First-principles data

Nb6FeSn2 (P31m), Pb substituting for Sn, 1 in 6 by r2SCAN meta-GGA => D(E) averaged from about 0.4 eV below to about 0.4 eV above E$_F$ 0.726 states/eV per atom
Mo4C3Si (Pmm2) by HSE06 hybrid DFT => D(E) averaged from about 0.4 eV below to about 0.4 eV above E$_F$ 0.271 states/eV per atom
triclinic Hg$_2$Zn$_3$CdS$_2$Se$_4$ (P1) by HSE06 hybrid DFT => formation energy per atom -0.67 eV/atom
hexagonal MgPt$_2$Ga (P6$_3$/mmc), neutral native platinum interstitial (Pt$_{i}$), 32-atom cell by DFT-LDA => D(E) averaged from about 0.4 eV below to about 0.4 eV above E$_F$ 0.362 states/eV per atom
tetragonal Pd$_4$Pt$_4$SiGe$_3$ (I4mm) by HSE06 hybrid DFT => D(E) averaged from about 0.4 eV below to about 0.4 eV above E$_F$ 0.150 states/eV per atom, energy of mixing ΔE$_{mix}$ (reference states: PdPtGe and PdPtSi, both in space group P4/nmm) 1.757 meV per atom
AsSe$_2$, nanosheet by DFT (PBEsol) => electron affinity χ 4.15 eV
Ca$_4$GeS$_5$, thin (100)-oriented layer, about 9 Å thick (on the ordered crystal's own axes) by HSE06 hybrid DFT => IP 4.65 eV
tetragonal LaCrCl$_2$F$_4$ (I4/mmm) by optPBE-vdW => formation energy per atom -2.97 eV/atom
BaSiTe3 (P-1), (010) surface, 7.7 Å film by vdW-DF2 => electron affinity χ 4.11 eV
tetragonal ordered Hf$_{0.5}$Ti$_{0.5}$Ga (P4/mmm), tungsten replacing hafnium (WHf), 1 in 8 by DFT (PBEsol) => substitution energy 1.17 eV
BaPt2Sb2 (C2/m), (110) surface, 4.8 Å film by vdW-DF2 => WF 3.54 eV
orthorhombic MgAl$_2$O$_4$ (Cmcm), antimony replacing magnesium (SbMg), 1 in 10 by r²SCAN+D3(BJ)-ATM => substitution energy 9.61 eV
cubic ZrRh$_3$B (Pm-3m), gold replacing rhodium (AuRh), 1 in 24 by r2SCAN meta-GGA => lattice parameter a 4.123 Å, average distance from the impurity site to the 2 nearest atoms 2.109 Å, change in average atomic volume 0.946 %
monoclinic Nb$_5$TiC$_6$ (C2/m) by BEEF-vdW => D(E) averaged from about 0.4 eV below to about 0.4 eV above E$_F$ 0.361 states/eV per atom
tetragonal Ba$_3$In$_2$O$_5$Se (P4/mmm), bismuth replacing selenium (BiSe), 1 in 4 by SOGGA => calculated energy gap between occupied and unoccupied states 0.000 eV
CrNbCN (R3m), (11-20) surface, 4.6 Å film by r2SCAN meta-GGA => calculated band gap 0.00 eV
trigonal TaPt$_3$S$_4$Se$_4$ (P3m1), neutral platinum vacancy defect (VPt) (site 1 of 3), 36-atom cell, from the pure elements by HSE06+D3(BJ) (remark: doubtful: it includes the strain energy of another functional's geometry) => E$_f$ 5.16 eV
InAl5P6 (C222), neutral Al vacancy (site 2 of 3), 24-atom cell by HSE06 hybrid DFT => calculated energy gap between occupied and unoccupied states 0.000 eV
Mo3VS4Te4 (Imm2), neutral Te vacancy (next to 1 Mo and 2 V), 24-atom cell by rVV10 => D(E) averaged from about 0.4 eV below to about 0.4 eV above E$_F$ 0.367 states/eV per atom, spin polarisation near the Fermi level 6.80 %, total magnetization of the cell 0.913 μB, highest spin magnetic moment among all atomic sites 0.320 μB
orthorhombic Ba$_2$SiO$_4$, scandium replacing barium (ScBa) (20-fold site), 1 in 8 by BEEF-vdW => total magnetization of the cell 0.999 μB, highest spin magnetic moment among all atomic sites 0.530 μB
tetragonal IrZnGa$_4$ (I4/mcm), neutral gallium on the iridium site (GaIr), 24-atom cell, from the pure elements by DFT-LDA (remark: doubtful: it includes the strain energy of another functional's geometry) => E$_f$ 1.41 eV
monoclinic RuFeP$_4$ (P2/m), neutral ruthenium on the iron site (RuFe), 24-atom cell, from the pure elements by DFT (PBEsol) => E$_f$ 0.04 eV
orthorhombic Ir$_5$Al (Cmmm), iron replacing iridium (FeIr) (site 1 of 3), 1 in 30 by optB88-vdW => D(E) averaged from about 0.4 eV below to about 0.4 eV above E$_F$ 0.914 states/eV per atom, spin polarisation near the Fermi level -1.17 %, total magnetization of the cell 2.476 μB, highest spin magnetic moment among all atomic sites 2.533 μB
rock-salt KBr (Fm-3m), (001) facet, 19.7 Å film by r2SCAN meta-GGA => electron affinity χ 1.18 eV [experiment: KBr (Fm-3m): electron affinity = 0.9 eV (published photoelectric threshold minus luminescence-excitation gap)]